Computed values

| Formula | Symmetry | Functional | Average volume per atom [Å³/atom] | expt. |
|---|---|---|---|---|
| Li₂O₃(O₂) | Cm | r2SCAN | 9.8 | - |
| BaNiF₄ | Cmc2₁ | r²SCAN+U | 14.6 | volume = 14.59 Å³/atom (296 K, diffraction) |
| WRe₃C | P6̄m2 | r2SCAN | 13.1 | - |
| Cs2VF6 | I4/mmm | r²SCAN+U | 20.2 | - |
| IrTe₆Cl₃ | R3̄c | r²SCAN+rVV10 | 28.1 | - |
| ZnMnO₂ | Pna2₁ | r²SCAN+U | 12.6 | - |
| Mn₃Fe₄Pt₆Al₇ | P4mm | r2SCAN | 13.8 | - |
| ScZrGe | Pnma | r2SCAN | 21.1 | - |